First-principles data

r2SCAN gives the Zn4HgS3Te2(010) surface (space group Cm, No. 8) (6.1-Å-thick slab) a theoretical smallest valence-to-conduction band gap at the same k-point of 2.089 eV.

TM gives a neutral aluminum-on-zinc antisite in AlZnBa4 (space group P4/mmm, No. 123) (24-atom cell, μ_i = μ_i(pure element)) (remark: doubtful: it includes the strain energy of another functional's geometry) an E_f of -0.07 eV.

PBEsol gives bismuth on the niobium site in a sheet of NbS2 (on 1 of 12 sublattice sites) a ΔE_sub of 3.62 eV.

DD-PBE0 predicts that Ba2OTe (space group P4/nmm) has a theoretical maximum bandgap in the neighbourhood of the Fermi energy of 2.919 eV and a theoretical electronic gap between occupied and empty levels of 2.919 eV. Experiment gives it an optical gap of 3.0 eV (approximate value).

PET-OMat-S (machine-learned potential) gives Ni2Pd2Ru4Si5Ge3 (space group Cm, No. 8) a transverse wave speed c_T in a polycrystalline solid of 3.002 km/s and a Θ_D (elastic) of 412.6 K.

PBEsol predicts that a neutral cadmium-on-tellurium antisite in Cd7Se5Te2 (space group I-4m2, No. 119) (28-atom cell, μ_i = μ_i(pure element)) has an E_f of 2.89 eV.

HSE03 gives cadmium on the zinc site in ZnMg2Ba3 (space group P4/mmm, No. 123) (on 1 of 4 sublattice sites) a DOS within ~0.4 eV of E_F of 0.816 states/eV per atom.

rVV10 predicts that a neutral Te-on-Se antisite in ZrTaSeTe3 (space group P3m1) (24-atom cell) has a DOS within ~0.4 eV of E_F of 0.473 states/eV per atom.

r2SCAN+rVV10 gives oxygen on the nitrogen site (next to 1 Zr) in TiZrBa2N4 (space group P4mm, No. 99) (on 1 of 16 sublattice sites) a theoretical electronic gap between occupied and empty levels of 0.000 eV.

r2SCAN-L predicts that a neutral niobium self-interstitial in Nb10Si7 (space group P-31m, No. 162) (34-atom supercell, Nb-rich conditions) (remark: doubtful: it includes the strain energy of another functional's geometry) has an E_f of 3.10 eV.

HSE06 predicts that the Hg2AgBSe4(100) surface (space group I-4, No. 82) (11.5-Å-thick slab) has a theoretical smallest valence-to-conduction band gap at the same k-point of 1.370 eV.

TASK gives the (111) surface of K2Po (space group Fm-3m) (19.1 Å film) an IP of 3.42 eV.

PBEsol predicts that a neutral Ba vacancy in Ba2CN2Br2 (space group C2/m) (28-atom cell, from the pure elements) has an E_f of 7.96 eV.

PBEsol gives Rb substituting for Ba in Ba2ThAg2Se5 (space group C2/m) (1 in 6) a theoretical maximum bandgap in the neighbourhood of the Fermi energy of 1.032 eV and a theoretical electronic gap between occupied and empty levels of 0.000 eV.

r2SCAN gives IrBa2O4 (space group I4/mmm, No. 139) a lattice constant a of 4.010 Å and a lattice parameter c of 13.35 Å. Experimentally, it has a = 4.03, c = 13.333 Å (K2NiF4-type layered perovskite, tetragonal).

r2SCAN predicts that molybdenum on the iron site (site 2 of 5) in Ni3Fe5 (space group R3m, No. 160) (doped with 5% molybdenum) (remark: doubtful) has a lattice constant a of 2.535 Å, a lattice parameter c of 49.88 Å, an avg. dopant–NN distance (12 neighbors) of 2.543 Å and a ΔV/V (per-atom volumes) of 0.850 %.